Calculated properties

[r2SCAN-L] strontium boride (SrB6) (Pm-3m): unit-cell parameter a = 4.185 Å [measured: a = 4.19 Å (cubic hexaboride)]
[HSE06] H-phase Ti2AlC: compression modulus = 152 GPa [measured: bulk modulus = 144 GPa (MAX phase)]
[r2SCAN] BiSeI (Pnma): volume = 35.1 A^3/atom [measured: volume = 32.34 Å³/atom (293 K, diffraction)]
[r2SCAN+rVV10] lead tetraborate (PbB4O7) (Pmn2_1): unit-cell parameter a = 10.815 Å, length of lattice vector b = 4.445 Å, c-axis lattice parameter = 4.235 Å [measured: a = 10.86, b = 4.463, c = 4.251 Å (293 K, diffraction, on the paper's own axes)]
[rev-vdW-DF2] FeSO4 (Pnma): unit-cell parameter a = 8.745 Å, length of lattice vector b = 6.757 Å, c-axis lattice parameter = 4.813 Å [measured: a = 8.704, b = 6.801, c = 4.787 Å (293 K, diffraction, on the paper's own axes)]
[revTPSS] skutterudite CoAs3 (Im-3): rigidity modulus μ of the isotropic aggregate = 91.3 GPa, effective isotropic Young modulus Y = 220 GPa, aggregate Poisson's ratio = 0.202, C11 = 266 GPa, C12 = 51.5 GPa, C13 = 51.5 GPa
[r2SCAN+U+rVV10] 1T-vanadium dichloride: unit-cell parameter a = 3.585 Å, c-axis lattice parameter = 5.802 Å [measured: a = 3.601, c = 5.835 Å (CdI2 type)]
[revPBE] spinel cadmium thiochromite (Fd-3m): volume = 20.1 A^3/atom [measured: volume = 19.05 Å³/atom (diffraction)]
[rVV10] gamma-titanium monoaluminide (P4/mmm): volume = 16.2 A^3/atom
[revTPSS] tetragonal thallium indium selenide: compression modulus = 28 GPa
[r2SCANh] SiS2-type beryllium dibromide: volume = 29.0 A^3/atom [measured: volume = 26.77 Å³/atom (diffraction)]
[rVV10] cesium bismuth selenide CsBi3Se5 (Pnma): volume = 33.5 A^3/atom [measured: volume = 32.86 Å³/atom (293 K, diffraction)]
[HSE06] palladium thiophosphate (Pd3P2S8) (P-3m1): volume = 25.8 A^3/atom [measured: volume = 22.54 Å³/atom (diffraction)]
[r2SCAN+D4] wolframite-type magnesium tungsten oxide: highest zone-center phonon frequency with LO-TO splitting = 928 1/cm
[HSEsol] La4FeSb2S10 (Pbcm): Fe spin magnetic moment ms = 3.31 Bohr magnetons
[revPBE] yellow indium monochloride (remark: it relaxed far from the starting structure): unit-cell parameter a = 13.662 Å [measured: a = 12.37 Å (cubic)]